Computed values

Compound & Space group & Case & expt. & Theory & Remark & Result \\
\hline
InGaAl5Sb7 & R3m & - & - & PET-OMAD-S (machine-learned potential) & - & E$_f$ -0.1 eV/atom \\
In$_2$AlP$_2$As & P3m1, No. 156 & +0.8% equibiaxial strain in (0001) & - & r2SCAN & - & m$_h$* (harmonic average over directions) 0.209 m₀; strain energy 1.442 meV atom⁻¹; half-trace of the in-plane stress tensor (compression negative) 1.173 GPa \\
ReVS2Se2 & P-6m2 & - & - & HSE06 & - & calculated band gap 0.0 eV \\
Mn$_2$Co$_2$PtNi$_3$ & C2/m, No. 12 & - & - & WC & not the ground state & D(E) averaged from about 0.4 eV below to about 0.4 eV above E$_F$ 1.313 states/eV per atom; largest on-site spin moment 3.018 μB \\
Zr$_3$Se$_4$Te$_2$ & C2/m, No. 12 & - & - & r2SCAN+D3(BJ) & - & density 5.641 g/cc; average nearest-neighbor distance ⟨d$_{NN}$⟩ 2.733 angstrom; lattice parameter a 14.64 angstrom; unit cell dimension b 3.856 angstrom; unit-cell parameter c 9.168 angstrom; conventional unit cell angle β 106.1 deg \\
Ba2MnReO6 & Fm-3m & - & saturation moment per atom = 0.391 μB & r2SCAN & - & magnetization M 0.6 μ_B/atom \\
strontium orthosilicate (Sr$_2$SiO$_4$) & I4/mmm, No. 139 & - & - & PBEsol & - & m$_h$* (harmonic average over directions) 1.134 m₀; Voigt–Reuss–Hill shear modulus 84.75 GPa; VRH Young's modulus 211.5 GPa; C$_{11}$ 231.3 GPa; C$_{12}$ 94.15 GPa \\
Mo$_3$Co$_2$Cu$_3$ & R32, No. 155 & - & - & HSE06 & doubtful: a missing or small moment may come from starting with too little spin, or none & V/N 13 Å^3/atom \\